Simulation summary

[HSE06] MgO3Zn2 (I4/mmm), +1.6% biaxial strain in the (001) plane: computed E_g (direct) = 4.279 eV [observed: MgO3Zn2 (alloy, P63mc): band gap 3.99 eV (film, optical transmission)]
[LAK] CuP3Pb2 (Imm2): DOS near E_F (about ±0.2 eV) = 0.132 states/eV per atom
[CHGNet 0.3.0 (machine-learned potential)] Nb3Ta2Ti (P4/mmm), +3% uniaxial strain along [110], other dimensions held: min. optical phonon freq. at Γ (imag. as negative) = 30.62 cm⁻¹
[PET-OMat-S (machine-learned potential)] Nb6Mo4CoRu (I4/mmm): heat of formation = -0.11 eV per atom
[r²SCAN] Ca6S5Se (C2/m), at 6 GPa: cell volume per atom = 21.7 Å³ per atom
[LDA] InB4P4Sb (I-4), on the lattice of GaB4P4Sb: computed E_g (direct) = 1.444 eV
[MACE-MPA-0 (machine-learned potential)] Al2MgO6Ti (R3), -2.4% uniaxial strain along [0001]: min. optical phonon freq. at Γ (imag. as negative) = 233.4 cm⁻¹
[HISS] NbRh3 (Pm-3m), -3% biaxial strain in the (111) plane: min. optical phonon freq. at Γ (imag. as negative) = 147.9 cm⁻¹
[GGA-PBEsol] RhNiCuSn (F-43m): cell volume per atom = 13.7 Å³ per atom
[GGA-PBEsol] ordered PbSe0.8Te0.2 (R3m) (remark: doubtful): average ε_∞ = 8.516, direction-averaged n(0) = 2.918
[HSE06] NiTa (P4/nmm), +1.5% biaxial strain in the (001) plane: cell volume per atom = 14.5 Å³ per atom
[SevenNet-0+D3(BJ) (machine-learned potential)] antifluorite magnesium methanide, +3% biaxial strain in the (001) plane, other dimensions held: strain energy E_s = 23.80 meV atom⁻¹, avg. in-plane stress (+ = tension) = 9.184 GPa